DFT results

Q: What does LDA give for TiSnSe4 (P3m1) (+0.75% uniaxial strain along [0001]) (remark: without LO-TO splitting)?
A: The highest zone-center phonon frequency is 275 cm⁻¹.

Task: estimate the MACE-MPA-0 (machine-learned potential) result for Au2InGaO4 (C2/m, no. 12) (remark: without LO-TO splitting).
Answer: highest zone-center phonon frequency 541 cm⁻¹

Task: estimate the PET-OMAD-S (machine-learned potential) result for rock-salt ZrC (Fm-3m) (remark: without LO-TO splitting).
Answer: highest zone-center phonon frequency 399 cm⁻¹
In experiments on it, the zone-centre TO phonon is 13 THz, or 434 cm⁻¹ (zone-centre optical mode, TO and LO not distinguished).

Q: What does LDA give for half-Heusler ScNiSb (remark: without LO-TO splitting)?
A: The highest zone-center phonon frequency is 254 cm⁻¹.

Task: estimate the PBEsol result for CdZnAl4O8 (F-43m, no. 216) (remark: without LO-TO splitting).
Answer: highest zone-center phonon frequency 815 cm⁻¹

Task: estimate the PBEsol result for C54 TiSi2 (remark: without LO-TO splitting).
Answer: highest zone-center phonon frequency 441 cm⁻¹

Q: What does PBE give for InGaPAs (P3m1, no. 156) (-3% uniaxial strain along [0001]) (remark: without LO-TO splitting)?
A: The highest zone-center phonon frequency is 339 cm⁻¹.

Task: estimate the PBEsol result for MoC2 (I4/mmm, no. 139) (remark: without LO-TO splitting).
Answer: highest zone-center phonon frequency 1276 cm⁻¹

Q: What does PBEsol give for Cu4OS (P-43m, no. 215) (-1% uniaxial strain along [111]) (remark: without LO-TO splitting)?
A: The highest zone-center phonon frequency is 606 cm⁻¹.

Q: What does PET-OMat-S (machine-learned potential) give for Sr2LuIn (Fm-3m) (remark: without LO-TO splitting)?
A: The highest zone-center phonon frequency is 110 cm⁻¹.

Q: What does PET-OMAD-S (machine-learned potential) give for Pb3MgSnS5 (I4mm) (remark: without LO-TO splitting)?
A: The highest zone-center phonon frequency is 323 cm⁻¹.

Q: What does r2SCAN give for cubic K3Sb (Fm-3m) (at 4 GPa) (remark: without LO-TO splitting)?
A: The highest zone-center phonon frequency is 146 cm⁻¹.

Task: estimate the MACE-MPA-0 (machine-learned potential) result for MgCdSn2O4 (Amm2) (remark: doubtful: it relaxed to a cell whose proportions differ from the given one's by over 8%; without LO-TO splitting).
Answer: highest zone-center phonon frequency 489 cm⁻¹

Q: What does PBE give for α-Al2O3 (R-3c, no. 167) (remark: without LO-TO splitting)?
A: The highest zone-center phonon frequency is 720 cm⁻¹.
In experiments on it, the highest zone-centre phonon is 751 cm⁻¹ (corundum, ceramic, Raman backscattering).

Q: What does LDA give for InGaN2 (P-4m2, no. 115) (remark: without LO-TO splitting)?
A: The highest zone-center phonon frequency is 630 cm⁻¹.

Q: What does PBE give for BaTiO3 (Amm2) (-4.5% biaxial strain in the (010) plane, other dimensions held) (remark: without LO-TO splitting)?
A: The highest zone-center phonon frequency is 552 cm⁻¹.
Experiment gives unstrained BaTiO3 (Amm2) a highest zone-centre phonon of 532 cm⁻¹ (Raman scattering).

Task: estimate the PBEsol result for LaCuOSe (P4/nmm, no. 129) (remark: without LO-TO splitting).
Answer: highest zone-center phonon frequency 437 cm⁻¹

Task: estimate the PBE result for YAlGa2N4 (Cm) (remark: without LO-TO splitting).
Answer: highest zone-center phonon frequency 644 cm⁻¹

Q: What does PBE give for zinc-blende MgTe (remark: without LO-TO splitting)?
A: The highest zone-center phonon frequency is 222 cm⁻¹.
In the lab, MgTe (phase not stated) shows a zone-centre TO phonon of 235 cm⁻¹ (300 K, Raman spectroscopy).

Q: What does r2SCAN give for Si3Sn (P-4m2) (-0.8% biaxial strain in the (001) plane) (remark: without LO-TO splitting)?
A: The highest zone-center phonon frequency is 465 cm⁻¹.

Task: estimate the optB88-vdW result for Sn4SiSe10 (P-3m1, no. 164) (remark: without LO-TO splitting).
Answer: highest zone-center phonon frequency 388 cm⁻¹

Task: estimate the PBE result for Al2NP (P-4m2) (+2.4% biaxial strain in the (110) plane, other dimensions held) (remark: without LO-TO splitting).
Answer: highest zone-center phonon frequency 474 cm⁻¹

Q: What does PBEsol+D3(BJ) give for Ca2ZnP2 (I4/mmm) (remark: without LO-TO splitting)?
A: The highest zone-center phonon frequency is 439 cm⁻¹.

Q: What does r2SCAN give for GeSi3 (Pmn2_1, no. 31) (remark: without LO-TO splitting)?
A: The highest zone-center phonon frequency is 503 cm⁻¹.
When Si0.75Ge0.25 (diamond-type random alloy, Fd-3m) is measured, the highest zone-centre phonon is 502 cm⁻¹ (film, 300 K, Raman scattering).

Q: What does WC give for zinc-blende AlAs (remark: without LO-TO splitting)?
A: The highest zone-center phonon frequency is 354 cm⁻¹.
In the lab, it shows a highest zone-centre phonon of 363 cm⁻¹ (zinc blende, Raman).

Q: What does vdW-DF-C09 give for trigonal Mg3Sb2 (remark: without LO-TO splitting)?
A: The highest zone-center phonon frequency is 258 cm⁻¹.

Task: estimate the PET-OMat-S (machine-learned potential) result for IrCuAl2 (P4/mmm, no. 123) (remark: without LO-TO splitting).
Answer: highest zone-center phonon frequency 370 cm⁻¹

Task: estimate the PBE result for ScGaN2 (R-3m, no. 166) (on the lattice of ScInN2) (remark: without LO-TO splitting).
Answer: highest zone-center phonon frequency 510 cm⁻¹

Q: What does PET-OMat-S (machine-learned potential) give for Hf2N2S (P6_3/mmc, no. 194) (-3% biaxial strain in the (0001) plane) (remark: without LO-TO splitting)?
A: The highest zone-center phonon frequency is 670 cm⁻¹.

Q: What does r2SCAN give for wurtzite InSb (remark: without LO-TO splitting)?
A: The highest zone-center phonon frequency is 175 cm⁻¹.
In the lab, InSb (zinc blende, F-43m) shows a highest zone-centre phonon of 180 cm⁻¹ (Raman spectroscopy).

Task: estimate the MACE-MPA-0+D3(BJ) (machine-learned potential) result for AlB3N3P (Cm, no. 8) (remark: without LO-TO splitting).
Answer: highest zone-center phonon frequency 1130 cm⁻¹

Task: estimate the SevenNet-0 (machine-learned potential) result for AlSb (Pmmn, no. 59) (-0.8% biaxial strain in the (100) plane) (remark: without LO-TO splitting).
Answer: highest zone-center phonon frequency 192 cm⁻¹
Experimentally, unstrained AlSb (F-43m) has a highest zone-centre phonon of 319 cm⁻¹ (infrared reststrahlen reflectivity).